Task: estimate the r²SCAN result for Sr2ZrTiO6 (space group P4/mmm) (P4/mmm order with 33% unlike pairs) (remark: doubtful: it includes the strain energy of another functional's geometry).
Answer: energy relative to the ordered Fm$\bar{3}$m structure 22.15 meV per atom

Task: estimate the GGA-PBEsol result for cubic CsPbCl$_{3}$ (biaxially strained by +0.8% in the (111) plane).
Answer: total energy per atom referenced to zero strain 0.266 meV per atom and average in-plane stress (σ$_{xx}$ + σ$_{yy}$)/2 (tensile > 0) 0.183 GPa

Q: What does r2SCAN+D3(BJ) give for the molybdenum telluride MoTe$_{2}$ (space group P2$_{1}$/m) (uniaxially strained by +0.5% along [010])?
A: The V/N is 26 A^3/atom.
Experiment gives unstrained MoTe2 (P63/mmc) a volume of 24.96 Å³/atom (diffraction).

Q: What does HSEsol give for the cesium copper bromide CsCu$_{2}$Br$_{3}$ (space group Cmcm)?
A: The computed energy band gap is 3.0 eV.
Experiment gives CsCu2Br3 (Cmcm) an optical gap of 3.89 eV (powder, photoluminescence excitation peak at room temperature).